{"compound": "monoclinic Nb2O5", "space_group": "P2/m", "system": "uniaxial [010] strain of -3%", "expt.": "unstrained Nb2O5 (monoclinic, P2/m): band gap 3.1 eV (powder, diffuse reflectance spectroscopy)", "method": "HSE06@PBE", "calculated band gap Eg [eV]": 3.83}
{"compound": "hexagonal MoVN2", "space_group": "P-6m2", "system": "(0001) plane strained biaxially by +2%, remaining dimensions unchanged", "method": "PBEsol", "DOS near EF (about ±0.2 eV) [states/eV per atom]": 0.566, "energy difference ΔE with respect to the unstrained lattice [meV/atom]": 17.70, "average in-plane stress (σxx + σyy)/2 (tensile > 0) [GPa]": 14.83}